First-principles data

| formula | space group | case | lab value | functional | remark | result |
|---|---|---|---|---|---|---|
| C₄H₁₀N₄O₂ | P1̄, no. 2 | pressure: 1 GPa | - | r²SCAN0 | doubtful: the cells may differ in a second way, such as a distortion that only some of them made, so their differences needn't come from the stated change | theoretical smallest direct gap 7.549 eV |
| InS (indium monosulfide) | P3̄m1, no. 164 | - | InS (orthorhombic, Pnnm): smallest direct gap = 2.58 eV (single crystal, 10 K, optical absorption) | HSE06+D3 | - | theoretical smallest direct gap 1.677 eV; shear modulus (Hill average) 13.76 GPa; Young's modulus (Hill average) 34.68 GPa; elastic constant C11 83.76 GPa; elastic constant C12 27.02 GPa; elastic constant C13 8.37 GPa |
| PdS₂O₅ | C2/c, no. 15 | (010)-plane biaxial strain: -1.2% | - | GW (G0W0@PBEsol) | - | theoretical smallest direct gap 2.345 eV |
| Sr₂CuInO₃S | P4/nmm, no. 129 | - | band gap = 2.29 eV (powder, diffuse reflectance) | M06-SX | - | theoretical smallest direct gap 2.368 eV; median energy of the optical transitions 8.350 eV |
| K₂Se₅ (potassium pentaselenide) | C2/m, no. 12 | pressure: 1 GPa | - | HSE06 hybrid DFT | - | theoretical smallest direct gap 1.938 eV; hole mass (harmonic mean over directions) 0.449 m_e |
| TiNBr | R-3m | - | - | HSE12 | - | theoretical smallest direct gap 2.659 eV |
| C₁₂H₄I₄Se₂S₄ | P1̄, no. 2 | pressure: 2 GPa | - | HSE06 hybrid DFT | - | theoretical smallest direct gap 0.194 eV |
| MgCd₆S₇ | R3m, no. 160 | biaxially strained by +1.5% in the (0001) plane, cell otherwise fixed | - | HSE06 hybrid DFT | - | theoretical smallest direct gap 2.291 eV; energy relative to the unstrained cell 3.804 meV/atom; mean in-plane stress, positive in tension 1.903 GPa |
| B₂Al₂P₃Sb | Cm, no. 8 | - | - | DFT (PBEsol) | - | theoretical smallest direct gap 0.600 eV |
| Cs₄SnO₄ | C2/m, no. 12 | - | - | HSE06 hybrid DFT | - | theoretical smallest direct gap 2.735 eV |
| cubic zinc peroxide | - | +3% [110] uniaxial strain | - | GLLB-SC | - | theoretical smallest direct gap 4.184 eV |
| SeO₂ (selenium dioxide) | Fm3̄m, no. 225 | - | - | HSE06+D3(BJ) | - | theoretical smallest direct gap 2.305 eV |
| Sr₄NbSb₃O₁₄ | Cm, no. 8 | biaxially strained by +2% in the (001) plane, cell otherwise fixed | - | HSE06 hybrid DFT | - | theoretical smallest direct gap 2.006 eV |
| α-PbO2-type germanium dioxide | - | (010)-plane biaxial strain: -2% | unstrained GeO2 (rutile, P42/mnm): band gap = 4.68 eV (10 K, optical absorption) | HSE06 hybrid DFT | - | theoretical smallest direct gap 4.391 eV; energy relative to the unstrained cell 12.21 meV/atom; mean in-plane stress, positive in tension -10.46 GPa |
| K2ZrTiO6 | Cm | +1.6% uniaxial strain along [100] | - | HSE06 hybrid DFT | - | theoretical smallest direct gap 4.061 eV; energy relative to the unstrained cell 1.134 meV/atom; uniaxial stress, positive in tension 1.704 GPa |
| SiO₂ (silica) | Ia3̄d, no. 230 | (111)-plane biaxial strain: +1.5% | unstrained SiO2 (P42/mnm): optical gap = 8.75 eV (single crystal, 290 K, optical absorption threshold) | DFT (PBEsol) | - | theoretical smallest direct gap 5.610 eV |
| Zr₅SSe₉ | P3m1, no. 156 | pressure: 3 GPa | - | HISS | - | theoretical smallest direct gap 1.776 eV |
| Ca2Si3O8 | C2/m | - | - | DD-RSH-CAM | - | theoretical smallest direct gap 8.611 eV |
| C₁₄H₈O₂ | P2₁/c, no. 14 | pressure: 0.5 GPa | - | MS1 | - | theoretical smallest direct gap 2.592 eV |
| Al₅As₄Sb | Imm2, no. 44 | (001)-plane biaxial strain: +3.6% | - | r²SCAN50 | - | theoretical smallest direct gap 3.667 eV |
| PbNbNO2 | P4/mmm | - | - | HSEsol | - | theoretical smallest direct gap 0.693 eV |
| rock-salt RbF | Fm-3m | - | band gap = 10.5 eV (rocksalt, 80 K, direct, Γ15(3/2)-Γ1 interband threshold, optical absorption) | PBE0 | - | theoretical smallest direct gap 8.642 eV |
| Li2MgSnS4 | Pc | - | - | HSE06@PBE | - | theoretical smallest direct gap 3.607 eV |
| CsCaI₃ (cesium calcium iodide) | Cmcm, no. 63 | - | - | optB88-vdW | - | theoretical smallest direct gap 3.664 eV |
| Ba₂SnTe₃ | P3̄m1, no. 164 | - | - | HSE06 hybrid DFT | - | theoretical smallest direct gap 1.961 eV; shear modulus (Hill average) 19.03 GPa; Young's modulus (Hill average) 47.66 GPa; elastic constant C11 55.30 GPa; elastic constant C12 15.10 GPa; elastic constant C13 24.69 GPa |
| Hf2ZrTiO8 | C2/m | - | - | GW (G0W0@HSE06) | - | theoretical smallest direct gap 4.641 eV |
| Cs₃KRb₂O₆ | Imm2, no. 44 | - | - | r2SCAN meta-GGA | - | theoretical smallest direct gap 2.296 eV |
| K₂SrCd₂Te₄ | C2/m, no. 12 | - | - | HSE06 hybrid DFT | - | theoretical smallest direct gap 2.116 eV |
| Cs₅AgO₂Te | P4/mmm, no. 123 | - | - | HSE06 hybrid DFT | - | theoretical smallest direct gap 2.233 eV |
| CuAl₃As₂S₂ | P4̄m2, no. 115 | - | - | mBJ | - | theoretical smallest direct gap 1.765 eV |
| Zr3Si5C8 | P3m1 | on the lattice of Ti3Si5C8 | - | HSE06 hybrid DFT | - | theoretical smallest direct gap 0.710 eV |
| Rb₄K₈SbAsBi₂ | Imm2, no. 44 | pressure: 2 GPa | - | DFT (PBEsol) | doubtful: the gap is so narrow that the bands may be crossed or inverted | theoretical smallest direct gap 0.135 eV |